First-principles data

K2PtC2, (11-20)-oriented slab, ca. 10 Å thick, in the ordered crystal's own setting, outermost K sites occupied by Rb by HSE06@PBE => calculated smallest direct gap 1.658 eV
trirutile-type Li2TiF6, (001)-oriented surface, 8.9 Å slab by PBEsol => calculated smallest direct gap 4.834 eV
GeSiO4 (space group P2_1, monoclinic), (001)-oriented surface, 7.0 Å slab by PBE0@PBE => calculated smallest direct gap 5.679 eV
Si5C (space group I-4m2), (100) surface, 3.6 Å film, hydrogen-capped by r²SCAN => calculated smallest direct gap 1.168 eV
ferroelectric LiNbO3 (space group R3c, rhombohedral), (11-20)-oriented surface, 7.7 Å slab by PBEsol => calculated smallest direct gap 2.871 eV; vs experiment: bulk LiNbO3 (R3c): smallest direct gap = 4.3 eV (single crystal, 298 K, direct transition)
wurtzite CdTe (space group P6_3mc, hexagonal), (10-10)-oriented surface, 16.2 Å slab by HSE06@PBE => calculated smallest direct gap 1.687 eV; vs experiment: CdTe (wurtzite, P63mc): band gap = 1.53 eV (nanostructure, micro-photoluminescence)
Sc3Al2N5 (space group Immm, orthorhombic), (001)-oriented surface, 15.2 Å slab by PBEsol => calculated smallest direct gap 0.581 eV
monoclinic Y2O3 (space group C2/m, monoclinic) by r²SCAN => calculated smallest direct gap 4.812 eV; vs experiment: Y2O3 (Ia-3): band gap = 5.6 eV (approximate)
monoclinic InGaO3, (100)-oriented surface, 6.5 Å slab by revPBE+D3(BJ) => calculated smallest direct gap 1.899 eV; vs experiment: bulk InGaO3 (β-Ga2O3 type, C2/m): band gap = 3.3 eV (approximate)
chromatite (CaCrO4), (110)-oriented surface, 7.8 Å slab by B3LYP (remark: doubtful) => calculated smallest direct gap 3.871 eV
BiGaO3 (space group R3c, rhombohedral), (11-20)-oriented surface, 11.0 Å slab by PBEsol => calculated smallest direct gap 2.401 eV
GaAlN2, (11-20) film, about 8 Å thick by GLLB-SC => calculated smallest direct gap 4.115 eV
cinnabar-type HgSe (space group P3_121, trigonal), (10-10)-oriented surface, 9.8 Å slab by HSE06@PBE => calculated smallest direct gap 1.969 eV; vs experiment: bulk HgSe (F-43m): band gap = 0.0 eV (zero-gap material)
Li2PdO2 (space group Immm) by PBE => calculated smallest direct gap 1.693 eV
BaAgAs (space group P6_3/mmc, hexagonal), (11-20)-oriented surface, 4.6 Å slab by HSE06 => calculated smallest direct gap 1.332 eV
ScAlN2 (space group Pna2_1, orthorhombic), (010)-oriented surface, 13.7 Å slab by r²SCAN+rVV10 => calculated smallest direct gap 2.983 eV